How well do first-principles methods describe YNiAl4 (Cmcm)?

### Formation energy
| source | value | notes |
|---|---|---|
| LDA | -0.596 eV/atom | calculated |
| the RPA on formation and cohesion (on PBEsol's orbitals) | -0.57 eV/atom | calculated |
| r2SCAN | -0.582 eV/atom | calculated |
| PBEsol | -0.569 eV/atom | calculated |
| PBE | -0.557 eV/atom | calculated |
| expt. | -327 kJ/mol, or -0.5649 eV/atom | formation enthalpy, high-temperature direct synthesis calorimetry |